DFT results

tetragonal strontium zirconate (No. 127); SevenNet-l3i5 (machine-learned potential); atomic volume: 14 A^3/atom [measured: SrZrO3 (Pnma): volume 13.79 Å³/atom (diffraction)]
orthorhombic YScAlN₃ (No. 44), 8 GPa; BLYP; atomic volume: 12 A^3/atom
cubic Rb₂AgInF₆ (No. 225); PBEsol; atomic volume: 18 A^3/atom
trigonal WMoSSe₃ (No. 156), (0001) in-plane biaxial strain of +3%; PET-OMat-S+D3(BJ) (machine-learned potential); atomic volume: 20 A^3/atom
monoclinic In₆Sn (No. 12); MACE-MPA-0 (machine-learned potential) (remark: doubtful: it relaxed to a cell whose proportions differ from the given one's by over 8%); atomic volume: 27 A^3/atom
rhombohedral Na₂NbNO₆ (No. 155), 7.5 GPa; PBEsol; atomic volume: 12 A^3/atom
LiAuS (P63/mmc); PBEsol; atomic volume: 18 A^3/atom [measured: LiAuS (Fddd): volume 18.69 Å³/atom (153 K, diffraction)]
triclinic Bi₃As₅O₁₂ (No. 1); LDA; atomic volume: 15 A^3/atom